Calculated properties

formula	space group	functional	volume per atom [Å³ per atom]	measured
SnInPd₂Ba	P4/nmm, no. 129	r2SCAN	24.6	-
Ti3Sn	Pm-3m	r2SCAN	18.4	-
L10 IrTi	-	r2SCAN	14.9	volume 15.21 Å³/atom (diffraction)
Co₂YSi₂	I4/mmm, no. 139	r2SCAN	14.4	-
Er4CuS3	Cmmm	r2SCAN	20.7	-
MgMnGe	P4/nmm	r2SCAN	17.5	volume 17.21 Å³/atom (diffraction)
PdRhLa₃	R3, no. 146	r2SCAN	27.3	-
Ba₃Te₄O₁₁	P-1, no. 2	r²SCAN+rVV10	18.1	volume 18.23 Å³/atom (diffraction)
Sr2BiIrO6	R-3	r2SCAN	14.3	-
BaYFe2O5	Pmma	r²SCAN+U	13.0	volume 12.89 Å³/atom (diffraction)
Al₈Cr₄Nd	I4/mmm, no. 139	r2SCAN	16.6	-
NbCa₂O₄	Pbam, no. 55	r²SCANh	12.8	-
Mn3GaN	Pm-3m	r2SCAN	12.7	volume 11.85 Å³/atom (diffraction)
Na6BaI8	Fm-3m	r²SCAN+rVV10	36.1	-
BaPt2Si2	Fddd	r2SCAN	21.9	-
Ir₇Sc₄Ge₆	Im-3m, no. 229	r2SCAN	15.9	-
HfGeO₄	I4₁/amd, no. 141	r2SCAN	11.6	HfGeO4 (I41/a): volume 10.34 Å³/atom (diffraction)
scheelite-type WBaO₄	-	HSE06	17.0	-
half-Heusler AlLiGe	-	r2SCAN	17.7	volume 17.81 Å³/atom (293 K, diffraction)
NiZr₅Sb₃	P6₃/mcm, no. 193	r2SCAN	20.6	-
CaSb₄Te₇	P-3m1, no. 164	r2SCAN	34.1	-
BaZnC₂O₆	R-3, no. 148	r²SCAN+rVV10	12.2	-
Nb₅Ge₄	Pnma, no. 62	r2SCAN	16.8	-
GaY₃O	Cmcm, no. 63	r2SCAN	21.1	-
Rh2Sn5	C2/c	r2SCAN	21.5	-
ZnMg₈N₆	Fmmm, no. 69	r2SCAN	16.4	-
spinel V₂MnO₄	-	r2SCAN	10.8	volume 11.04 Å³/atom (diffraction)
Nb₂TiC₃	C2/c, no. 15	r2SCAN	10.9	-
MnGa2S4	I-4	r2SCAN	21.9	MnGa2S4 (C2/c): volume 20.77 Å³/atom (diffraction)
BaNaPS₄	P2₁/m, no. 11	r²SCAN+rVV10	26.3	-
SnBe₂GeAs₄	I-4, no. 82	HSE06	20.9	-
NbBO4	I41/amd	r2SCAN	8.9	volume 8.81 Å³/atom (diffraction)